DFT results

NbPd₂ (space group Immm), +1% [100] uniaxial strain | HSE06 | density of states within about 0.2 eV of the Fermi energy 0.476 states/eV per atom | average band velocity magnitude at E_F 6.665 10⁵ m/s | strain energy E_s 0.480 meV atom⁻¹ | uniaxial normal stress (compression negative) 1.253 GPa
ZnGa₄As₄S (space group R3m) | PBEsol | harmonic average of the effective mass of holes over crystal directions 0.105 m0
MgV₂O₄ (space group I4₁/amd), 10 GPa | PBEsol | magnetization M 0.00 μB per atom
Sr₂CdH₆ (space group P-3m1) | PBEsol | θ_D from the mean sound velocity 406.1 K
La2Lu2SiGeO (space group Cmcm) | PBEsol | V/N 22.4 Å3/atom
PbCdSn₂Se₄ (space group P2/m) | PBEsol | formation energy from the elements -0.46 eV atom⁻¹
BI₃ (space group P6₃/m) | r²SCAN+D3(BJ) (remark: doubtful: two programs disagree under rev-vdW-DF2) | V/N 39.0 Å3/atom [experimental value: volume = 38.96 Å³/atom (diffraction)]
Na2Ba2UO2S4 (space group P-1), +1.2% uniaxial strain along [001] | PBEsol | harmonic average of the effective mass of holes over crystal directions 1.510 m0 | strain energy E_s 0.411 meV atom⁻¹ | uniaxial normal stress (compression negative) 0.497 GPa
TiMoCo10 (space group R-3) | SevenNet-l3i5 (machine-learned potential) | V/N 11.4 Å3/atom
Ag₂GeSSe₂ (space group Cmc2₁) | sX-LDA | calculated bandgap 0.95 eV
RuPd₂NiSi₄ (space group Pm), -0.5% [010] uniaxial strain | r²SCAN-L | density of states within about 0.2 eV of the Fermi energy 0.231 states/eV per atom
FeIr2Co (space group Pmmn) | WC | density of states within about 0.2 eV of the Fermi energy 1.268 states/eV per atom | spin polarisation of the electronic states near the Fermi level 25.28 % | largest local spin magnetic moment μ_spin 1.851 Bohr magnetons
MgGe2I6 (space group C2/m) | SCAN0 | calculated bandgap 3.69 eV
PuPd (space group Pnma) | r²SCAN | density of states within about 0.2 eV of the Fermi energy 1.560 states/eV per atom | spin polarisation of the electronic states near the Fermi level 68.89 % | largest local spin magnetic moment μ_spin 5.230 Bohr magnetons
Cd₃HgS₄ (space group Amm2) | CHGNet 0.3.0 (machine-learned potential) | V/N 26.4 Å3/atom
Pd2Ge2TeSe (space group P21) | r²SCAN | V/N 20.0 Å3/atom
Hf₃ZrO₈ (space group I-42m), (001) biaxial strain, ε = -2% | r²SCAN (remark: doubtful) | harmonic average of the effective mass of holes over crystal directions 1.264 m0
C₆H₁₂N₂S₄ (space group P-1), 2 GPa | r²SCAN+D3(BJ) | calculated direct gap E_g,dir 0.620 eV
HfZrO₄ (space group P-4m2), (001) plane strained biaxially by +2.4%, remaining dimensions unchanged | PBEsol (remark: doubtful) | harmonic average of the effective mass of holes over crystal directions 1.370 m0
FeCuGe (space group Cmcm), at the lattice parameters of FeCuSi | r²SCAN | density of states within about 0.4 eV of the Fermi energy 0.434 states/eV per atom | largest local spin magnetic moment μ_spin 2.454 Bohr magnetons
TiCo₃Pd₅ (space group Imm2) | r²SCAN | theoretical density 10.09 g/cm³ | average nearest-neighbor distance 2.634 Å | a-axis length 3.780 Å | b lattice parameter 8.085 Å | unit cell dimension c 8.148 Å | average distance from the Pd site to its 12 nearest neighbors 2.703 Å
CaAu₂Sn₇ (space group I4/mmm), +2.25% strain along [001], no Poisson relaxation | HSE06 | calculated bandgap 0.00 eV
Re₃Si (space group Fm-3m), at the lattice parameters of Ti₃Si | r²SCAN+SOC | density of states within about 0.2 eV of the Fermi energy 0.862 states/eV per atom
Sc4Al3N7 (space group R3m) | r²SCAN | effective mass of electrons 0.41 m0